DFT results

At the r2SCAN meta-GGA level, the (011) surface of TiPoO4 in C2/c shows a surface energy of 0.6 J/m².
According to r2SCAN meta-GGA, Au1 Lu1 Sn1 in #216 has a volume of 24 Å³ per atom. Measurements on Au1 Lu1 Sn1 (F-43m) find a volume of 23.58 Å³/atom (diffraction).
According to r2SCAN+U, CaThV2O8 in I-4 has a volume of 13 Å³ per atom.
According to TASK, Ca2 Hf1 N4 Sn1 in #166 has a calculated excess of the least direct gap over the band gap in TASK of 0.68 eV.
At the HSE06 hybrid DFT level, Pt2TeSe in P42212 shows a volume of 22 Å³ per atom.
According to r2SCAN meta-GGA, MgZn2Se3 in Cc has a lattice thermal conductivity along a at 300 K by the Boltzmann equation in r2SCAN of 12.02 W/(m K), a lattice thermal conductivity along b at 300 K by the Boltzmann equation in r2SCAN of 10.68 W/(m K), a lattice thermal conductivity along c at 300 K by the Boltzmann equation in r2SCAN of 11.95 W/(m K), a free path beyond which half of the heat is carried at 300 K by the Boltzmann equation in r2SCAN of 157.1 nm, a mean lattice thermal conductivity with one isotope of each element at 300 K by the Boltzmann equation in r2SCAN of 11.89 W/(m K) and a share of the heat-carrying phonons' scattering that is by four-phonon collisions at 300 K by the Boltzmann equation in r2SCAN of 13.8 %. Experiment gives MgZn2Se3 (alloy, P63mc) a thermal conductivity of 2.287 W/(m K) (295 K, photopyroelectric calorimetry).
At the strained cells' stresses (r2SCAN+rVV10) level, Ba2AuBi in Fm-3m shows a longitudinal modulus, as AMSET was given it of 58 GPa.
According to PBEsol, with HSE06's band energies, Ba1 Se2 in #15 (remark: not converged) has a momentum relaxation time of electrons of 6 fs, a weighted electron mobility, the mobility times the density-of-states mass to the power 3/2 of 22 cm²/(V s) and an ambipolar mobility of 7.0 cm²/(V s).
At the DFT (PBEsol) level, LaPr4GaH4 in P-3m1 shows a formation energy of -0.4 eV per atom.
At the HSE06 hybrid DFT level, LiScTi2O6 in Pmc21 shows a calculated band gap of 4.9 eV.
According to Boltzmann equation in PET-MAD, on a structure that the potential relaxed and DFT didn't, CsTl2CuTiTe4 in P212121 (temperature: 300) has a share of the lattice thermal conductivity that is tunnelling between modes at 300 K by the Boltzmann equation in a learned potential of 50.14 %, a share of the heat-carrying phonons' scattering that is by four-phonon collisions at 300 K by the Boltzmann equation in a learned potential of 15.8 %, a free path beyond which half of the heat is carried at 300 K by the Boltzmann equation in a learned potential of 8.5 nm, a lattice thermal conductivity along a at 300 K by the Boltzmann equation in a learned potential of 0.16 W/(m K), a lattice thermal conductivity along b at 300 K by the Boltzmann equation in a learned potential of 0.24 W/(m K) and a lattice thermal conductivity along c at 300 K by the Boltzmann equation in a learned potential of 0.17 W/(m K).
At the ensemble Monte Carlo (on r2SCAN's valleys corrected by HSE06) level, CuHgCdZnAlTe5 in P1 (bands: hse06, direction: fastest, kelvin: 300, field: 100, length: 50) shows a maximum drift velocity of electrons of 1.28 10⁷ cm/s, a field at which electrons reach 90% of their maximum velocity of 8.3 kV/cm, a field at the electrons' peak velocity of 11 kV/cm, a fall of the electrons' velocity between the field of its maximum and twice that field of 31 %, a drift velocity of electrons at 100 kV/cm of 0.47 10⁷ cm/s and a mean energy of electrons at 100 kV/cm of 0.641 eV.